Relaxed structures from a DFT study of interstitial Mn in Pb2ZrTiO6 (R3m)

They can include metastable forms and reference structures, such as a clean host or a free molecule. Learned potentials proposed many of the starting structures, and made any amorphous part.

A periodic cell (MnO36Pb12Ti6Zr6, charge +3, atomic moments summing to 3.8 μB), relaxed in r2SCAN with forces of up to 0.11 eV/Å left:
61
Lattice="5.7339 -6.621 -4.7477 -2.867 8.2762 -4.7477 5.7339 6.621 4.7477" pbc="T T T"
O 4.214 2.414 -7.6
Mn 1.391 4.109 -6.405
Ti 2.96 1.589 -6.303
O 4.25 0.791 -5.264
O 2.714 3.306 -5.323
O 1.375 5.669 -5.336
O 7.13 5.679 -5.332
O 4.332 5.781 -5.28
O 5.645 -1.714 -5.185
Pb 3.098 -1.572 -4.896
Pb 5.803 3.505 -4.899
Zr 5.799 0.096 -3.893
Zr 2.893 4.965 -3.913
Zr 8.596 5.064 -3.892
Pb 6.28 -2.998 -2.964
O 4.186 -0.836 -2.854
O 4.298 4.004 -2.879
O 7.019 4.136 -2.873
O 2.76 6.689 -2.869
O 8.457 6.779 -2.858
O 4.186 8.995 -2.895
O 7.215 -0.9 -2.814
O 5.651 1.748 -2.799
O 1.308 4.116 -2.769
O 1.493 9.036 -2.79
O 7.151 9.19 -2.731
Pb 3.104 1.775 -2.56
Pb 8.741 1.728 -2.526
Pb 0.226 6.635 -2.521
Pb 5.816 6.707 -2.456
Ti 2.842 -1.564 -1.553
Ti 5.781 3.339 -1.553
Ti 8.687 -1.625 -1.524
Ti 0.071 3.337 -1.505
Ti 2.879 8.3 -1.534
O 9.99 2.446 -0.567
O 4.248 2.516 -0.571
O 5.587 4.979 -0.579
O 1.431 7.419 -0.57
O 2.827 -0.036 -0.514
O 8.587 -0.041 -0.524
O 7.108 2.516 -0.523
O 7.188 7.375 -0.543
O 4.291 7.469 -0.511
O 2.908 9.897 -0.497
O 4.26 12.442 -0.538
O 1.325 2.447 -0.435
Pb 3.129 5.01 -0.214
Pb 5.853 -0.08 -0.123
Pb 0.146 0.167 -0.133
Pb 5.364 9.739 0.109
Zr 8.529 1.637 0.715
Zr 2.973 1.619 0.841
Zr 5.834 6.579 0.846
O 2.815 3.398 1.863
O 7.222 5.585 1.904
O 4.245 5.699 1.899
O 5.621 8.327 1.926
O 4.269 10.666 1.946
O 8.675 3.267 2.019
Pb 5.823 3.374 2.285

A periodic cell (MnO36Pb12Ti6Zr6, charge +1, atomic moments summing to 2 μB), relaxed in r2SCAN with forces of up to 0.14 eV/Å left:
61
Lattice="5.7339 -6.621 -4.7477 -2.867 8.2762 -4.7477 5.7339 6.621 4.7477" pbc="T T T"
O 4.299 2.37 -7.602
Mn 1.471 4.076 -6.363
Ti 2.805 1.662 -6.299
O 4.281 0.715 -5.304
O 1.41 5.725 -5.292
O 7.164 5.74 -5.307
O 4.371 5.818 -5.257
O 5.644 -1.729 -5.187
O 2.881 3.321 -5.245
Pb 3.103 -1.511 -4.943
Pb 5.665 3.504 -4.857
Zr 5.782 0.096 -3.902
Zr 2.799 4.959 -3.889
Zr 8.568 5.016 -3.873
Pb 6.216 -3.002 -3.079
O 4.203 -0.832 -2.86
O 4.371 4.133 -2.88
O 2.956 6.707 -2.867
O 1.543 9.013 -2.881
O 4.257 9.016 -2.857
O 7.26 -0.812 -2.816
O 5.603 1.784 -2.849
O 7.057 4.094 -2.841
O 8.633 6.706 -2.838
O 7.231 9.139 -2.784
O 1.384 4.051 -2.732
Pb 8.759 1.63 -2.482
Pb 3.066 1.725 -2.539
Pb 5.553 6.622 -2.513
Pb -0.151 6.753 -2.512
Ti 0.044 3.333 -1.57
Ti 2.791 8.273 -1.558
Ti 2.872 -1.639 -1.546
Ti 8.641 -1.637 -1.495
Ti 5.789 3.332 -1.536
O 2.805 -0.014 -0.562
O 4.235 2.518 -0.611
O 9.978 2.469 -0.56
O 5.606 4.964 -0.557
O 1.41 7.43 -0.592
O 2.877 9.899 -0.555
O 8.604 -0.007 -0.536
O 7.081 2.456 -0.516
O 4.263 7.415 -0.529
O 7.183 7.425 -0.507
O 4.287 12.411 -0.544
O 1.305 2.433 -0.415
Pb 3.084 5.053 -0.166
Pb 5.881 -0.042 -0.099
Pb 0.185 0.119 -0.148
Pb 5.291 9.691 -0.033
Zr 2.957 1.646 0.821
Zr 8.58 1.674 0.781
Zr 5.832 6.581 0.863
O 2.893 3.388 1.891
O 7.221 5.598 1.904
O 4.251 5.721 1.893
O 8.712 3.3 2.043
O 5.649 8.291 1.988
O 4.331 10.719 1.966
Pb 5.773 3.399 2.3

A periodic cell (MnO36Pb12Ti6Zr6, charge -1), relaxed in r2SCAN with forces of up to 0.19 eV/Å left:
61
Lattice="5.7339 -6.621 -4.7477 -2.867 8.2762 -4.7477 5.7339 6.621 4.7477" pbc="T T T"
O 4.27 2.427 -7.576
Ti 2.775 1.723 -6.293
Mn 1.437 4.088 -6.326
O 4.27 0.7 -5.308
O 4.347 5.819 -5.303
O 7.15 5.751 -5.269
O 5.651 -1.71 -5.168
O 2.932 3.249 -5.168
O 1.39 5.828 -5.203
Pb 2.958 -1.437 -4.905
Pb 5.645 3.44 -4.815
Zr 5.737 0.077 -3.886
Zr 2.752 4.913 -3.928
Zr 8.575 4.978 -3.863
Pb 6.113 -3.074 -2.96
O 5.634 1.823 -2.903
O 4.46 4.241 -2.895
O 3.003 6.72 -2.9
O 8.676 6.717 -2.874
O 1.537 9.001 -2.889
O 4.22 9.069 -2.863
O 4.207 -0.806 -2.824
O 7.286 -0.749 -2.807
O 7.12 4.067 -2.802
O 7.233 9.077 -2.782
O 1.44 4.114 -2.631
Pb 2.87 1.612 -2.458
Pb 5.511 6.529 -2.503
Pb -0.172 6.601 -2.467
Pb 8.641 1.638 -2.432
Ti 2.778 8.244 -1.566
Ti 2.893 -1.725 -1.545
Ti 8.639 -1.63 -1.47
Ti 0.012 3.317 -1.543
Ti 5.739 3.306 -1.509
O 2.724 0.031 -0.572
O 4.23 2.503 -0.616
O 9.988 2.461 -0.58
O 1.425 7.393 -0.582
O 2.844 9.909 -0.583
O 4.234 12.435 -0.553
O 8.581 -0.013 -0.491
O 7.093 2.416 -0.547
O 5.629 4.931 -0.517
O 7.219 7.341 -0.505
O 4.265 7.414 -0.549
O 1.327 2.465 -0.395
Pb 0.202 0.011 -0.13
Pb 5.872 -0.043 -0.081
Pb 2.936 5.005 -0.103
Pb 5.36 9.701 -0.108
Zr 2.927 1.621 0.848
Zr 8.63 1.681 0.853
Zr 5.773 6.595 0.863
O 2.951 3.402 1.897
O 7.229 5.679 1.881
O 4.238 5.772 1.939
O 4.412 10.793 1.947
O 8.65 3.376 2.001
O 5.788 8.337 1.965
Pb 5.739 3.333 2.317

A periodic cell (MnO36Pb12Ti6Zr6, charge +5, atomic moments summing to 2 μB), relaxed in r2SCAN with forces of up to 0.23 eV/Å left:
61
Lattice="5.7339 -6.621 -4.7477 -2.867 8.2762 -4.7477 5.7339 6.621 4.7477" pbc="T T T"
O 4.165 2.436 -7.575
Ti 2.927 1.554 -6.27
Mn 1.297 4.039 -6.334
O 2.652 3.288 -5.295
O 1.324 5.605 -5.299
O 7.082 5.604 -5.344
O 4.251 5.745 -5.336
O 5.671 -1.71 -5.207
O 4.233 0.761 -5.244
Pb 5.76 3.466 -4.854
Pb 3.055 -1.58 -4.844
Zr 5.764 0.089 -3.876
Zr 2.855 4.962 -3.876
Zr 8.543 5.066 -3.891
O 4.296 3.992 -2.889
O 7.041 4.07 -2.864
O 8.443 6.793 -2.871
O 4.166 8.98 -2.93
O 4.254 -0.969 -2.82
O 7.194 -0.913 -2.791
O 5.643 1.718 -2.76
O 1.3 4.117 -2.751
O 2.729 6.71 -2.848
Pb 6.224 -2.926 -2.725
O 1.512 9.157 -2.723
O 7.101 9.17 -2.677
Pb 3.004 1.798 -2.509
Pb 8.62 1.78 -2.539
Pb 0.162 6.482 -2.468
Pb 5.765 6.73 -2.439
Ti 2.834 8.257 -1.563
Ti 2.81 -1.58 -1.507
Ti 8.723 -1.607 -1.536
Ti 5.73 3.333 -1.532
Ti 0.041 3.3 -1.446
O 9.979 2.446 -0.578
O 5.572 4.985 -0.59
O 2.877 -0.053 -0.472
O 8.597 -0.073 -0.506
O 1.335 2.388 -0.491
O 4.216 2.539 -0.537
O 7.087 2.49 -0.519
O 7.194 7.326 -0.546
O 1.439 7.452 -0.529
O 4.354 7.551 -0.53
O 3.036 9.919 -0.507
O 4.222 12.495 -0.521
Pb 3.054 4.925 -0.183
Pb 5.8 -0.011 -0.135
Pb 0.142 0.129 -0.108
Pb 5.287 9.699 0.13
Zr 8.513 1.619 0.713
Zr 5.817 6.54 0.85
Zr 2.915 1.594 0.883
O 2.701 3.418 1.836
O 7.273 5.63 1.902
O 4.238 5.676 1.908
O 5.627 8.352 1.86
O 4.295 10.673 1.895
O 8.626 3.216 2.077
Pb 5.832 3.251 2.297

A periodic cell (MnO36Pb12Ti6Zr6, charge +7, atomic moments summing to 3.7 μB), relaxed in r2SCAN with forces of up to 0.22 eV/Å left:
61
Lattice="5.7339 -6.621 -4.7477 -2.867 8.2762 -4.7477 5.7339 6.621 4.7477" pbc="T T T"
O 3.016 0.161 -7.603
O 4.241 2.504 -7.643
Ti 3.025 1.689 -6.338
O 3.09 3.378 -5.384
O 7.302 6.021 -5.407
O 5.855 -1.547 -5.341
O 4.334 0.88 -5.284
O 1.574 6.069 -5.33
O -1.274 5.841 -5.207
O 4.508 5.979 -5.003
O 4.346 -3.77 -4.908
Pb 5.58 3.168 -4.922
Zr 2.64 4.872 -4.056
Zr 5.663 -0.083 -3.855
Zr 8.381 5.107 -3.913
O 4.122 -1.148 -3.01
O 1.136 4.082 -2.993
O 7.2 8.923 -3.017
Pb 8.536 1.396 -2.881
O 4.198 4.076 -2.867
O 6.85 4.304 -2.885
O 4.463 8.925 -2.938
O 5.643 1.735 -2.755
Pb 5.267 6.031 -2.808
O 2.95 6.63 -2.706
O 1.616 9.148 -2.736
Pb 5.711 -3.358 -2.646
O 7.071 -0.885 -2.64
Pb -0.152 6.53 -2.584
Pb 2.884 1.821 -2.502
Mn 5.893 8.527 -1.792
Ti 8.61 -1.67 -1.651
Ti 2.774 8.224 -1.571
Ti 2.862 -1.449 -1.464
Ti 5.701 3.223 -1.512
O 6.048 10.281 -1.372
Ti 0.012 3.355 -1.333
O 8.714 0.149 -0.788
O 5.519 5.14 -0.693
O 2.927 0.137 -0.61
O 7.129 7.707 -0.637
O 4.556 7.87 -0.61
O 1.445 2.564 -0.529
O 4.253 2.632 -0.508
O 3.036 10.037 -0.455
O 7.143 2.783 -0.401
Pb 8.596 5.008 -0.35
Pb 2.922 4.902 -0.272
O 1.615 7.513 -0.345
Pb 5.8 -0.223 -0.243
Pb 5.148 10.048 0.439
Zr 8.583 1.592 0.463
Zr 5.777 6.617 0.816
Zr 2.948 1.684 0.907
O 4.075 5.911 1.674
O 7.182 5.623 1.897
O 5.487 8.452 1.937
O 2.857 3.434 1.968
O 4.197 10.917 2.105
Pb 5.812 3.277 2.317
Pb 5.791 6.554 4.563

A periodic cell (MnO36Pb12Ti6Zr6, atomic moments summing to 1.1 μB), relaxed in r2SCAN with forces of up to 0.13 eV/Å left:
61
Lattice="5.7339 -6.621 -4.7477 -2.867 8.2762 -4.7477 5.7339 6.621 4.7477" pbc="T T T"
O 4.318 2.354 -7.602
Mn 1.449 4.103 -6.371
Ti 2.812 1.672 -6.31
O 4.28 0.712 -5.313
O 2.873 3.308 -5.258
O 1.415 5.746 -5.277
O 7.156 5.735 -5.301
O 4.37 5.819 -5.265
O 5.649 -1.724 -5.175
Pb 3.093 -1.483 -4.928
Pb 5.67 3.511 -4.848
Zr 5.785 0.099 -3.914
Zr 2.782 4.938 -3.905
Zr 8.575 5.02 -3.872
Pb 6.213 -3.009 -3.079
O 4.217 -0.804 -2.868
O 5.598 1.785 -2.857
O 4.395 4.16 -2.899
O 2.958 6.696 -2.877
O 1.549 9.001 -2.899
O 4.257 9.006 -2.859
O 7.259 -0.807 -2.818
O 7.07 4.073 -2.84
O 8.621 6.699 -2.821
O 7.237 9.134 -2.767
O 1.396 4.046 -2.724
Pb 8.755 1.633 -2.457
Pb 3.056 1.685 -2.53
Pb 5.536 6.596 -2.52
Pb -0.155 6.76 -2.528
Ti 2.89 -1.651 -1.563
Ti 0.031 3.334 -1.568
Ti 2.796 8.271 -1.567
Ti 8.644 -1.631 -1.498
Ti 5.797 3.321 -1.535
O 2.77 0.028 -0.575
O 4.227 2.526 -0.621
O 5.611 4.957 -0.557
O 1.406 7.431 -0.611
O 2.877 9.89 -0.557
O 8.608 -0.007 -0.531
O 7.084 2.439 -0.518
O 9.975 2.468 -0.542
O 4.25 7.401 -0.542
O 7.189 7.423 -0.483
O 4.271 12.391 -0.509
O 1.306 2.438 -0.394
Pb 0.229 0.124 -0.177
Pb 3.092 5.045 -0.167
Pb 5.886 -0.06 -0.097
Pb 5.299 9.694 -0.034
Zr 2.962 1.647 0.818
Zr 8.599 1.669 0.805
Zr 5.828 6.591 0.85
O 2.889 3.389 1.893
O 7.194 5.621 1.909
O 4.239 5.717 1.892
O 8.676 3.328 2.028
O 5.649 8.285 2.01
O 4.338 10.723 1.972
Pb 5.798 3.424 2.316

A periodic cell (MnO36Pb12Ti6Zr6, charge +2, atomic moments summing to 2.9 μB), relaxed in r2SCAN with forces of up to 0.18 eV/Å left:
61
Lattice="5.7339 -6.621 -4.7477 -2.867 8.2762 -4.7477 5.7339 6.621 4.7477" pbc="T T T"
O 4.211 2.419 -7.602
Mn 1.429 4.129 -6.398
Ti 2.959 1.605 -6.304
O 4.231 0.778 -5.261
O 2.742 3.303 -5.305
O 1.392 5.692 -5.322
O 7.151 5.704 -5.317
O 5.638 -1.704 -5.205
O 4.36 5.82 -5.239
Pb 3.134 -1.61 -4.921
Pb 5.824 3.478 -4.892
Zr 5.803 0.087 -3.88
Zr 2.901 4.958 -3.929
Zr 8.608 5.052 -3.878
Pb 6.215 -3.022 -3.076
O 4.21 -0.839 -2.858
O 7.005 4.156 -2.87
O 2.725 6.687 -2.884
O 8.445 6.776 -2.851
O 4.206 8.971 -2.862
O 7.274 -0.814 -2.795
O 5.641 1.781 -2.849
O 4.288 4.02 -2.849
O 1.308 4.127 -2.781
O 1.508 9.027 -2.837
O 7.17 9.194 -2.735
Pb 3.112 1.768 -2.558
Pb 8.771 1.669 -2.495
Pb 0.2 6.595 -2.532
Pb 5.831 6.684 -2.464
Ti 0.065 3.324 -1.585
Ti 2.841 -1.586 -1.539
Ti 8.643 -1.636 -1.502
Ti 5.782 3.34 -1.541
Ti 2.838 8.285 -1.542
O 4.269 2.479 -0.576
O 5.602 4.963 -0.556
O 1.4 7.412 -0.589
O 7.148 7.419 -0.552
O 2.853 -0.043 -0.517
O 8.675 -0.028 -0.509
O 7.111 2.48 -0.541
O 10.004 2.461 -0.528
O 4.236 7.413 -0.511
O 2.827 9.886 -0.508
O 4.284 12.402 -0.529
O 1.326 2.445 -0.445
Pb 0.085 0.19 -0.153
Pb 3.127 5.061 -0.185
Pb 5.793 -0.047 -0.101
Pb 5.321 9.711 -0.016
Zr 8.523 1.645 0.745
Zr 2.949 1.636 0.842
Zr 5.858 6.588 0.854
O 2.887 3.385 1.904
O 7.23 5.592 1.919
O 4.277 5.696 1.893
O 8.702 3.286 2.011
O 5.645 8.299 1.987
O 4.272 10.71 2.001
Pb 5.731 3.43 2.284

A periodic cell (MnO36Pb12Ti6Zr6, charge +2, atomic moments summing to 4.7 μB), relaxed in r2SCAN with forces of up to 0.23 eV/Å left:
61
Lattice="5.7339 -6.621 -4.7477 -2.867 8.2762 -4.7477 5.7339 6.621 4.7477" pbc="T T T"
O 4.238 2.39 -7.6
Mn 1.416 4.114 -6.397
Ti 2.969 1.593 -6.268
O 4.276 0.756 -5.279
O 2.828 3.246 -5.255
O 7.14 5.704 -5.327
O 1.379 5.813 -5.256
O 4.354 5.794 -5.251
O 5.642 -1.739 -5.163
Pb 3.064 -1.638 -4.853
Pb 5.759 3.503 -4.882
Zr 5.79 0.096 -3.905
Zr 2.884 4.957 -3.91
Zr 8.588 5.046 -3.879
Pb 6.247 -2.996 -3.034
O 4.19 -0.828 -2.86
O 4.31 4.033 -2.861
O 7.018 4.126 -2.879
O 2.781 6.684 -2.852
O 4.205 8.975 -2.886
O 7.211 -0.904 -2.832
O 5.623 1.762 -2.829
O 1.319 4.126 -2.755
O 8.494 6.745 -2.842
O 1.506 9.016 -2.823
O 7.174 9.065 -2.85
Pb 3.102 1.753 -2.557
Pb 8.719 1.681 -2.487
Pb 0.203 6.636 -2.534
Pb 5.854 6.736 -2.467
Ti 2.863 -1.561 -1.512
Ti 8.661 -1.644 -1.519
Ti 0.061 3.325 -1.534
Ti 5.774 3.342 -1.543
Ti 2.867 8.29 -1.542
O 8.585 -0.019 -0.582
O 4.244 2.531 -0.57
O 7.104 2.477 -0.561
O 9.981 2.46 -0.573
O 5.614 4.971 -0.556
O 1.436 7.414 -0.573
O 2.841 0.017 -0.543
O 7.185 7.401 -0.544
O 4.294 7.476 -0.513
O 2.928 9.9 -0.513
O 4.276 12.442 -0.532
O 1.303 2.462 -0.41
Pb 3.145 5.025 -0.212
Pb 5.812 -0.092 -0.123
Pb 0.067 0.149 -0.072
Pb 5.32 9.721 0.084
Zr 8.531 1.638 0.741
Zr 2.96 1.624 0.845
Zr 5.837 6.586 0.858
O 8.585 3.33 1.926
O 2.803 3.401 1.865
O 7.218 5.632 1.924
O 4.244 5.701 1.876
O 5.623 8.339 1.925
O 4.292 10.681 1.937
Pb 5.859 3.426 2.279

A periodic cell (MnO36Pb12Ti6Zr6, charge +4, atomic moments summing to 2.9 μB), relaxed in r2SCAN:
61
Lattice="5.7339 -6.621 -4.7477 -2.867 8.2762 -4.7477 5.7339 6.621 4.7477" pbc="T T T"
O 4.202 2.432 -7.594
Mn 1.346 4.08 -6.379
Ti 2.954 1.577 -6.3
O 4.257 0.796 -5.262
O 2.677 3.308 -5.329
O 1.36 5.637 -5.341
O 4.301 5.74 -5.324
O 7.118 5.652 -5.343
O 5.663 -1.699 -5.202
Pb 3.082 -1.556 -4.885
Pb 5.786 3.495 -4.893
Zr 5.795 0.096 -3.891
Zr 2.881 4.971 -3.892
Zr 8.585 5.075 -3.906
O 4.198 -0.88 -2.857
O 4.311 3.999 -2.904
O 7.049 4.097 -2.878
O 2.77 6.693 -2.855
O 8.469 6.789 -2.87
O 4.185 9 -2.924
Pb 6.273 -2.984 -2.763
O 7.18 -0.937 -2.797
O 5.641 1.727 -2.768
O 1.305 4.09 -2.794
O 1.499 9.066 -2.773
O 7.133 9.195 -2.71
Pb 3.086 1.791 -2.552
Pb 8.731 1.763 -2.57
Pb 0.221 6.652 -2.495
Pb 5.79 6.723 -2.462
Ti 2.836 -1.555 -1.556
Ti 5.781 3.337 -1.556
Ti 8.729 -1.606 -1.539
Ti 0.068 3.343 -1.451
Ti 2.902 8.301 -1.539
O 4.229 2.548 -0.56
O 9.987 2.457 -0.594
O 5.581 4.987 -0.599
O 8.584 -0.059 -0.517
O 2.84 -0.033 -0.51
O 1.328 2.428 -0.454
O 7.094 2.517 -0.504
O 1.456 7.449 -0.538
O 7.21 7.356 -0.547
O 4.344 7.513 -0.537
O 3.016 9.914 -0.508
O 4.256 12.473 -0.542
Pb 3.1 4.963 -0.214
Pb 5.84 -0.042 -0.128
Pb 0.178 0.15 -0.131
Pb 5.408 9.774 0.159
Zr 8.536 1.632 0.687
Zr 2.963 1.618 0.846
Zr 5.833 6.562 0.82
O 2.754 3.414 1.844
O 7.235 5.587 1.887
O 4.228 5.705 1.887
O 5.601 8.349 1.857
O 4.297 10.663 1.892
O 8.665 3.237 2.044
Pb 5.87 3.319 2.277

A periodic cell (MnO36Pb12Ti6Zr6, charge +6, atomic moments summing to 1.1 μB), relaxed in r2SCAN with forces of up to 0.38 eV/Å left:
61
Lattice="5.7339 -6.621 -4.7477 -2.867 8.2762 -4.7477 5.7339 6.621 4.7477" pbc="T T T"
O 4.242 2.472 -7.574
Ti 3.017 1.671 -6.36
O 2.954 3.381 -5.367
O 7.338 6.019 -5.372
O 5.741 -1.552 -5.346
O 1.555 5.996 -5.298
O 4.239 0.835 -5.215
Pb 3.046 -1.619 -5.141
O -1.204 5.797 -5.096
O 4.467 5.888 -5.132
O 4.36 -3.829 -4.975
Pb 5.601 3.16 -4.842
Zr 2.793 4.96 -3.974
Zr 8.429 5 -3.91
Zr 5.727 -0.076 -3.837
O 4.166 -1.188 -2.965
O 7.165 8.825 -2.957
O 4.282 4.083 -2.852
O 6.938 4.135 -2.898
O 1.244 4.16 -2.895
O 4.422 8.897 -2.912
Pb 8.669 1.444 -2.847
O 5.568 1.693 -2.759
Pb 5.521 6.223 -2.815
O 8.668 6.696 -2.766
O 1.633 9.155 -2.827
O 7.169 -0.902 -2.721
O 2.914 6.689 -2.743
Pb -0.118 6.535 -2.555
Pb 5.481 -3.361 -2.531
Pb 3.004 1.815 -2.505
O 5.952 10.688 -2.169
Mn 5.823 8.872 -1.689
Ti 8.538 -1.688 -1.601
Ti 2.764 8.25 -1.577
Ti 2.852 -1.475 -1.459
Ti 5.719 3.318 -1.49
Ti 0.052 3.306 -1.374
O 8.786 0.099 -0.735
O 4.559 7.848 -0.694
O 3.011 0.101 -0.579
O 5.632 5.098 -0.626
O 7.014 7.915 -0.633
O 1.456 2.577 -0.476
O 4.254 2.614 -0.524
O 2.993 10.02 -0.538
O 7.109 2.692 -0.415
O 1.58 7.517 -0.359
Pb 5.65 -0.139 -0.185
Pb 3.001 4.909 -0.221
Pb 5.406 10.248 0.352
Zr 8.562 1.653 0.494
Zr 5.834 6.644 0.819
Zr 2.878 1.711 0.896
O 4.138 5.984 1.648
O 3.046 3.456 1.939
O 7.201 5.667 1.982
O 5.558 8.447 1.981
O 4.247 10.855 2.064
Pb 5.701 3.233 2.254
Pb 5.639 6.477 4.488

A periodic cell (MnO36Pb12Ti6Zr6, charge +6, atomic moments summing to 4.7 μB), relaxed in r2SCAN:
61
Lattice="5.7339 -6.621 -4.7477 -2.867 8.2762 -4.7477 5.7339 6.621 4.7477" pbc="T T T"
O 4.246 2.24 -7.584
Ti 2.902 1.544 -6.261
Mn 1.324 4.054 -6.343
O 2.729 3.328 -5.35
O 1.287 5.574 -5.269
O 7.049 5.557 -5.334
O 4.198 5.901 -5.321
O 5.757 -1.71 -5.201
O 4.155 0.698 -5.203
Pb 5.748 3.459 -4.903
Pb 3.127 -1.651 -4.847
Zr 5.781 0.143 -3.907
Zr 2.858 4.963 -3.86
Zr 8.564 5.025 -3.885
O 7.091 3.949 -2.881
O 4.356 4.067 -2.909
O 4.244 8.849 -2.93
O 4.357 -1.087 -2.834
O 7.236 -0.839 -2.814
O 2.616 6.706 -2.822
O 8.328 6.736 -2.823
O 1.585 9.283 -2.754
Pb 6.13 -2.782 -2.728
O 5.523 1.695 -2.7
O 1.372 4.004 -2.744
O 7.18 9.22 -2.739
Pb 8.68 1.721 -2.538
Pb 2.988 1.814 -2.493
Pb 0.104 6.478 -2.513
Pb 5.752 6.725 -2.447
Ti 5.763 3.333 -1.552
Ti 2.83 8.253 -1.564
Ti 2.792 -1.579 -1.485
Ti 8.703 -1.621 -1.513
Ti 0.058 3.288 -1.448
O 8.758 -0.035 -0.554
O 9.909 2.569 -0.574
O 5.649 5.007 -0.619
O 3.052 -0.019 -0.517
O 1.276 2.312 -0.464
O 7.009 2.434 -0.464
O 4.132 2.681 -0.519
O 4.265 7.491 -0.492
O 7.082 7.49 -0.538
O 1.362 7.611 -0.526
O 3.126 9.954 -0.545
O 4.195 12.656 -0.465
Pb 5.745 -0.032 -0.169
Pb 3.107 4.902 -0.165
Pb 0.071 0.071 -0.078
Pb 5.346 9.625 0.11
Zr 8.504 1.615 0.716
Zr 2.869 1.585 0.894
Zr 5.838 6.513 0.856
O 2.579 3.403 1.859
O 4.282 5.544 1.879
O 7.359 5.704 1.888
O 5.516 8.316 1.894
O 4.377 10.742 1.867
O 8.586 3.19 2.121
Pb 5.787 3.226 2.268

A periodic cell (MnO36Pb12Ti6Zr6, charge +5, atomic moments summing to 2.1 μB), relaxed in r2SCAN with forces of up to 0.15 eV/Å left:
61
Lattice="5.7339 -6.621 -4.7477 -2.867 8.2762 -4.7477 5.7339 6.621 4.7477" pbc="T T T"
O 1.664 2.498 -7.671
O 3.056 0.152 -7.584
O 4.31 2.544 -7.508
Ti 2.867 1.614 -6.186
O 5.779 -1.647 -5.263
O 2.947 3.331 -5.28
O 4.229 5.897 -5.275
O 7.184 5.927 -5.293
O 4.352 0.942 -5.233
O 1.282 5.757 -5.141
Pb 5.584 3.155 -4.92
Pb -2.535 8.521 -4.554
Zr 5.607 -0.053 -3.875
Zr 2.777 4.908 -3.875
Zr 8.546 4.939 -3.876
O 7.271 -0.76 -2.871
O 4.496 4.199 -2.922
O -1.201 4.283 -2.929
O 5.82 1.768 -2.806
O 2.941 6.72 -2.816
O 4.292 9.086 -2.842
O 1.648 9.242 -2.821
O 4.149 -0.853 -2.729
Pb 8.359 1.542 -2.671
O 1.558 4.013 -2.581
O 7.241 4.093 -2.639
Pb 5.539 6.454 -2.617
Pb 5.813 -3.452 -2.525
Pb 2.642 1.65 -2.478
Pb -0.152 6.53 -2.546
Ti 8.436 -1.664 -1.58
Ti -0.108 3.3 -1.606
Ti 5.629 3.331 -1.569
Ti 2.949 -1.667 -1.518
Ti 2.795 8.183 -1.493
O 8.415 0.063 -0.605
O 4.146 2.614 -0.613
O 9.87 2.647 -0.618
O 5.709 5.036 -0.594
O 4.135 12.541 -0.594
O 1.451 7.514 -0.473
O 4.27 7.502 -0.522
O 7.237 7.478 -0.476
O 3.03 9.962 -0.541
O 2.733 -0.023 -0.428
O 1.205 2.325 -0.435
O 6.947 2.583 -0.27
Pb 8.383 4.738 -0.263
Pb 2.611 4.913 -0.285
Pb 5.851 -0.13 -0.173
Pb 5.548 9.888 -0.223
Zr 5.702 6.702 0.701
Zr 8.724 1.578 0.751
Zr 2.984 1.729 0.863
O 5.716 8.442 1.849
Pb 6.071 2.724 1.926
O 2.714 3.48 1.889
O 8.457 3.36 1.961
O 7.013 5.74 2.061
O 4.354 5.753 2.077
Mn 5.649 5.031 3.122

A periodic cell (MnO36Pb12Ti6Zr6, charge -1), relaxed in r2SCAN with forces of up to 0.22 eV/Å left:
61
Lattice="5.7339 -6.621 -4.7477 -2.867 8.2762 -4.7477 5.7339 6.621 4.7477" pbc="T T T"
O 3.066 0.113 -7.696
O 4.211 2.519 -7.601
Ti 2.82 1.638 -6.322
O 5.598 -1.682 -5.26
O 4.298 0.807 -5.322
O 2.802 3.27 -5.333
O 4.359 5.683 -5.29
O 1.508 5.798 -5.317
O 7.226 5.85 -5.287
Pb 3.06 -1.583 -4.899
Pb 5.393 3.142 -4.89
Zr 5.851 -0.011 -3.903
Zr 8.496 4.907 -3.933
Zr 2.886 4.999 -3.865
O 3.026 -3.205 -2.879
O 2.976 6.72 -2.878
O 7.255 8.947 -2.899
O 7.186 -1 -2.808
O 4.201 -0.746 -2.846
O 5.761 1.717 -2.786
O 1.354 4.141 -2.83
O 4.334 9.026 -2.842
O 1.535 9.074 -2.815
O 4.359 4.142 -2.705
O 7.143 4.165 -2.632
Pb 5.566 6.802 -2.555
Pb 3.101 1.616 -2.496
Pb 8.803 1.556 -2.526
Pb -0.201 6.499 -2.546
Pb 5.788 -3.289 -2.448
Ti 5.788 3.352 -1.564
Ti 2.793 8.348 -1.561
Mn 1.516 10.686 -1.603
Ti 8.643 -1.717 -1.546
Ti 2.949 -1.626 -1.478
Ti 0.082 3.312 -1.527
O 8.496 0.005 -0.565
O 4.313 2.354 -0.582
O 10.023 2.47 -0.633
O 4.329 7.327 -0.588
O 7.207 7.336 -0.609
O 2.832 -0.03 -0.473
O 1.408 2.486 -0.533
O 1.538 7.35 -0.484
O 4.442 12.39 -0.53
O 7.067 2.447 -0.372
O 2.988 9.87 -0.426
O 5.614 4.834 -0.301
Pb 5.909 0.162 -0.172
Pb 3.086 5.152 -0.195
Pb 0.178 -0.074 -0.118
Pb 5.664 10.099 -0.096
Zr 8.72 1.649 0.799
Zr 2.905 1.688 0.841
Zr 5.818 6.706 0.831
Pb 6.194 3.535 1.752
O 5.639 8.451 1.835
O 3.054 3.409 1.95
O 4.172 5.936 1.894
O 4.444 10.86 1.868
O 7.252 5.807 1.97
